compound	space group	system	functional	remark	result	expt.
InGaS2	-	sheet, +1.5% uniaxial strain in its plane, at right angles to a shortest lattice vector	DFT-PBEsol	-	theoretical smallest direct gap 1.939 eV	-
Sn2Ge3SiN8	C2	-	MACE-MPA-0+D3(BJ) (machine-learned potential)	-	elastic Debye temperature 510.1 K	-
Au4 Co1	P-1	-	PET-OMat-S (machine-learned potential)	-	volume 17 Å³/atom	-
MgCdSn2O6	Pmn21	-0.75% biaxial strain in the (001) plane	DFT (LDA)	-	theoretical band gap 1.4 eV	-
Co2 Ni1 Pt1	P3m1	-	DFT (r2SCAN)	-	density of states within about 0.2 eV of the Fermi level 0.728 states/eV per atom; mean Fermi velocity 4.236 10⁵ m/s; spin polarisation near the Fermi level -58.26 %; largest spin moment on one atom 1.963 μB	-
KScHf2O6	P4/mmm	-	DFT-PBE	-	volume 14 Å³/atom	-
Co7 Ge6 Hf4	Im-3m	-1.2% biaxial strain in the (110) plane	DFT-PBEsol	doubtful: the average over energy may be far from the value at the Fermi level itself, and can even change the other way	density of states within about 0.4 eV of the Fermi level 0.439 states/eV per atom	-
wurtzite ZnSe	-	-	MACE-MPA-0 (machine-learned potential)	-	volume 24 Å³/atom	volume 22.39 Å³/atom (diffraction)
CrPd3Co2O6	C2/m	-0.75% biaxial strain in the (001) plane	DFT-PBEsol	-	lattice constant a 4.874 Å; lattice constant b 8.443 Å; lattice constant c 6.182 Å; density 7.918 g/cm³; mean distance to the nearest neighbour 1.918 Å; shortest distance from Cr to its first shell of neighbours 1.931 Å	-
ZrPtS4	P2/m	+2% uniaxial strain along [010], other dimensions held	PBE+D3(BJ)	-	theoretical smallest direct gap 0.871 eV	-
Mo1 S3 Te1 V1	-	isolated sheet, +1.2% biaxial strain in its plane	PET-OMat-S (machine-learned potential)	-	energy relative to the unstrained cell 3.359 meV/atom; mean in-plane stress, positive in tension 1.443 N/m	-
GeSb2Te4	-	sheet, +1% uniaxial strain along a shortest lattice vector	DFT (LDA)	doubtful	electron affinity 4.6 eV	-
Ni1 Pt1 Zr2	Amm2	-	DFT-PBEsol	-	density of states within about 0.2 eV of the Fermi level 0.614 states/eV per atom; mean Fermi velocity 3.452 10⁵ m/s	-
Bi1 In2 Sb1	P4mm	+2.25% biaxial strain in the (001) plane	DFT (r2SCAN)	doubtful	density of states within about 0.4 eV of the Fermi level 0.317 states/eV per atom	-
Br2 Ni1	-	isolated sheet, +2% uniaxial strain in its plane, at right angles to a shortest lattice vector	hybrid DFT (HSE06)	-	ionization energy 7.1 eV	-
zincochromite (ZnCr2O4)	-	spins ferromagnetic	PBE+U	-	largest spin moment on one atom 2.847 μB	-
LiPO3	R3m	-	PBE+D3	-	hole mass (harmonic mean over directions) 1.971 m_e	-
As1 In4 P2 Sb1	P-42m	-	DFT (r2SCAN)	doubtful: it includes the strain energy of another functional's geometry	energy of formation -0.3 eV/atom	-
Ge1 Te1	F-43m	-	DFT-PBEsol	-	density 4.584 g/cm³; mean distance to the nearest neighbour 2.867 Å; lattice constant a 6.620 Å; shortest distance from Ge to another atom 2.867 Å	Ge1 Te1 (R3m): density 6.14 g/cm³
Ge7 Si3	R3m	+1.6% biaxial strain in the (10-10) plane	PET-OMat-S (machine-learned potential)	-	energy relative to the unstrained cell 5.295 meV/atom; mean in-plane stress, positive in tension 2.260 GPa	-
Hf2 Si4 Ti1 V1	Pmmm	-	DFT-PBEsol	-	energy of formation -0.5 eV/atom	-
Pt3 Sb2 Zn3	Pmm2	at 2 GPa	DFT-PBEsol	-	density of states within about 0.2 eV of the Fermi level 0.392 states/eV per atom	-
β-Ge3N4	P63/m	+1% biaxial strain in the (0001) plane, other dimensions held	DFT-PBEsol	-	mean electron mass 0.23 m_e	-
GaAl2AsSb2	P3m1	-0.75% biaxial strain in the (0001) plane	DFT-PBE	-	volume 28 Å³/atom	-
Co2 Ga9 K1	P6/mmm	-	DFT-PBEsol	-	energy of formation -0.3 eV/atom	-
hexagonal close-packed Ir	-	-	MEAM (force field)	-	volume 14 Å³/atom	Ir (Fm-3m): volume 14.15 Å³/atom (diffraction)
Ca1 S2 Sn1	R-3m	-	SevenNet-0 (machine-learned potential)	-	energy of formation -1.2 eV/atom	-
Hf2 Na1 O6 Sc1	I-42m	-	PW91	doubtful: it includes the strain energy of another functional's geometry	energy of formation -3.2 eV/atom	-
C12 Hg1 Li1	P6/mmm	-	GFN1-xTB (tight binding)	doubtful: it relaxed to a cell whose proportions differ from the given one's by over 8%	density of states within about 0.4 eV of the Fermi level 0.104 states/eV per atom	-
Ga6 In1 Sb7	Imm2	+1.5% uniaxial strain along [010]	MACE-MPA-0 (machine-learned potential)	-	energy relative to the unstrained cell 1.355 meV/atom; uniaxial stress, positive in tension 0.937 GPa	-
cubic SrMoO3	Pm-3m	at 2 GPa	PET-OMat-S (machine-learned potential)	-	volume 13 Å³/atom	-
SrCu2O2	I41/amd	+2% biaxial strain in the (001) plane	DFT-PBE	-	strain normal to the (001) plane -1.389 %	-